Simulation summary

## Ag (Fm-3m)
PBE results
atomic volume: 18 Å³ per atom
observed: volume = 16.87 Å³/atom (diffraction)

## In<sub>5</sub>GaAsSb<sub>5</sub> (Cm)
PBE results
atomic volume: 34 Å³ per atom